Computed values

According to r²SCAN, Cs2PbCl4Br2 (I4/mmm, tetragonal) has a volume per atom of 34.4 A^3/atom.
According to vdW-DF-cx, InGaY4Sb6 (Cm, monoclinic) has a density of states within about 0.4 eV of the Fermi energy of 0.226 states/eV per atom.
At the r²SCAN level, RbPbI3 (I4/mcm, tetragonal) (remark: without LO-TO splitting) shows a maximum zone-center phonon frequency (no LO-TO splitting) of 116 cm⁻¹.
At the GGA-PBEsol level, RaCd2Sb2 (P-3m1, trigonal) (at 2 GPa) (remark: without LO-TO splitting) shows a maximum zone-center phonon frequency (no LO-TO splitting) of 148 cm⁻¹.
At the HSE level, CuIn3Sb2Te2 (P-4m2) (-1% uniaxial strain along [100]) shows a computed band gap E_g of 0.52 eV.
At the PBE0+SOC level, ZnGeO3 (Amm2, orthorhombic) shows a lowest Γ-point phonon frequency excluding acoustic modes (imaginary reported as negative) of 66.64 cm⁻¹.
According to r²SCAN, In3Ga2P2Sb3 (R3m) (+0.5% uniaxial strain along [0001]) has a cell parameter a of 4.327 angstrom, a c-axis lattice parameter of 53.67 angstrom, a D_calc of 5.217 g/cm³, a mean nearest-neighbour distance of 2.618 angstrom, a shortest center-to-vertex distance in the Sb coordination polyhedron of 2.645 angstrom and a distance from antimony to the furthest atom in its first coordination sphere of 2.829 angstrom.
At the PET-OMAD-S (machine-learned potential) level, brownmillerite Sr2In2O5 (Ima2, orthorhombic) shows a volume per atom of 15.5 A^3/atom. As measured, Sr2In2O5 (Ima2) has a volume of 15.46 Å³/atom (diffraction).
At the r2SCAN+D3(BJ) level, γ-InSe (R3m, rhombohedral) shows a cell parameter a of 4.023 angstrom, a c-axis lattice parameter of 25.32 angstrom, a D_calc of 5.441 g/cm³, a mean nearest-neighbour distance of 2.645 angstrom and a closest interatomic contact involving indium of 2.644 angstrom. In the lab, it shows a = 4.002, c = 24.961 Å (γ, single crystal) and a density of 5.53 g/cm³ (rhombohedral).
According to HSE, CaZr2SeO8 (Cmmm) (remark: without LO-TO splitting) has a maximum zone-center phonon frequency (no LO-TO splitting) of 814 cm⁻¹.
According to HISS, Al4InP4Sb (I-4, tetragonal) has a volume per atom of 22.7 A^3/atom.
According to SOGGA, TiTaMnRu (Cmm2, orthorhombic) has a density of states within about 0.4 eV of the Fermi energy of 0.320 states/eV per atom.
At the r²SCAN level, HfTi4Mn (C2/m, monoclinic) (-1.2% biaxial strain in the (001) plane) shows a computed band gap E_g of 0.00 eV.
According to r²SCAN, hexagonal diamond Sn (P63/mmc) (-1% biaxial strain in the (0001) plane) has a volume per atom of 34.8 A^3/atom. When unstrained Sn (I41/amd) is measured, the volume is 27.06 Å³/atom (298 K, diffraction).
According to GGA-PBEsol, antiperovskite La3InO (Pm-3m) (at 0.5 GPa) has a lowest Γ-point phonon frequency excluding acoustic modes (imaginary reported as negative) of 89.39 cm⁻¹.
According to r²SCAN, MgZnSe2 (Pmn21, orthorhombic) has an E_f of -1.10 eV per atom.